Within r²SCAN, O4N3H9S2 (space group P1) is found to have an average volume per atom of 10.4 Å³/atom.

Within r²SCAN, sodium germanate (space group C2/c, #15) (nonmagnetic calculation) is found to have an average volume per atom of 10.4 Å³/atom. When Na2GeO3 (Cmc21) is measured, the volume is 13.83 Å³/atom (diffraction).

Within r2SCAN+D4, HP2O2F3 (space group P-1) is found to have an average volume per atom of 14.5 Å³/atom.

sodium ditungstate (space group Cm, #8) was studied in r2SCAN+U, where its average volume per atom equals 13.6 Å³/atom. When Na2W2O7 (Cmce) is measured, the volume is 14.36 Å³/atom (diffraction).

EuNbO3 (space group Pm-3m) was studied in r²SCAN, where its average volume per atom equals 13.1 Å³/atom. When EuNbO3 (Imma) is measured, the volume is 12.92 Å³/atom (90 K, diffraction).

cobalt dioxide (space group I-42d, #122) was studied in r²SCAN, where its average volume per atom equals 18.8 Å³/atom. When CoO2 (Cm) is measured, the volume is 10.12 Å³/atom (diffraction).

Ti$_{3}$PdO (space group Pm-3m, #221) was studied in PBE, where its average volume per atom equals 13.8 Å³/atom.

Within PBE, selenium (space group R-3m, #166) is found to have an average volume per atom of 27.0 Å³/atom. As measured, Se (P21/c) has a volume of 30.13 Å³/atom (diffraction).

HfFe$_{6}$Ga$_{6}$ (space group C2/m, #12) was studied in r²SCAN, where its average volume per atom equals 13.8 Å³/atom.

LiSbSe$_{2}$ (space group Cm, #8) was studied in r²SCAN, where its average volume per atom equals 24.4 Å³/atom.

Within r2SCAN+rVV10, Cu$_{3}$PSe$_{3}$S (space group Pmn2$_{1}$, #31) is found to have an average volume per atom of 19.3 Å³/atom.

Within PBE, NaMn$_{2}$O$_{4}$ (space group C2/m, #12) is found to have an average volume per atom of 11.2 Å³/atom.

Rb$_{2}$NiO$_{3}$ (space group C2/m, #12) was studied in r2SCAN+U, where its average volume per atom equals 19.1 Å³/atom.

Ca$_{2}$PdGe$_{2}$ (space group Immm, #71) was studied in r²SCAN, where its average volume per atom equals 21.8 Å³/atom.

Rb$_{7}$Mn$_{2}$F$_{11}$ (space group I4/mmm, #139) was studied in r²SCAN, where its average volume per atom equals 19.3 Å³/atom.

Within r2SCAN+rVV10, TiFeSb (space group P4/nmm, #129) (nonmagnetic calculation) is found to have an average volume per atom of 16.3 Å³/atom.

Ba$_{2}$Sb (space group I-42d, #122) was studied in r2SCAN+rVV10, where its average volume per atom equals 47.0 Å³/atom.

Within PBE, AgHgF$_{8}$ (space group P-1, #2) is found to have an average volume per atom of 17.7 Å³/atom.

AgAuF5 (space group P-1) was studied in r²SCAN, where its average volume per atom equals 15.3 Å³/atom.

RbBa3N (space group P63/mmc) was studied in r2SCAN+rVV10, where its average volume per atom equals 53.5 Å³/atom.

Within r²SCAN, fcc calcium is found to have an average volume per atom of 43.1 Å³/atom. Measurements on Ca (Fm-3m) find a volume of 43.34 Å³/atom (diffraction).

VFeCo$_{2}$ (space group Fm-3m, #225) was studied in r²SCAN, where its average volume per atom equals 11.7 Å³/atom.

Within r²SCAN, Cu2ZnTiS4 (space group P-42m) is found to have an average volume per atom of 20.8 Å³/atom.

Within r²SCAN, RbAgC$_{2}$ (space group P-6m2, #187) is found to have an average volume per atom of 33.0 Å³/atom.

Within PBEsol, K$_{2}$O$_{3}$(ClO$_{4}$) (space group Pmn2$_{1}$, #31) is found to have an average volume per atom of 17.1 Å³/atom.

Ag2I6Pd (space group #162) was studied in r2SCAN+rVV10, where its average volume per atom equals 33.9 Å³/atom.

Within PBE, Sr2ZnAs2 (space group Pmmn) is found to have an average volume per atom of 27.6 Å³/atom.

Within r2SCAN+U, K$_{2}$ZnSiO$_{4}$ (space group I-4, #82) is found to have an average volume per atom of 14.4 Å³/atom.

LaCuS$_{2}$ (space group Pa-3, #205) was studied in r²SCAN, where its average volume per atom equals 23.3 Å³/atom. When LaCuS2 (P21/c) is measured, the volume is 20.70 Å³/atom (diffraction).

Bi2Ni3Mn2O12 (space group R-3) was studied in r²SCAN, where its average volume per atom equals 10.4 Å³/atom.

CuIrS$_{3}$ (space group P3m1, #156) was studied in r²SCAN, where its average volume per atom equals 16.9 Å³/atom.

Cs$_{2}$NiFeO$_{4}$ (space group Cmc2$_{1}$, #36) was studied in r2SCAN+rVV10, where its average volume per atom equals 18.6 Å³/atom.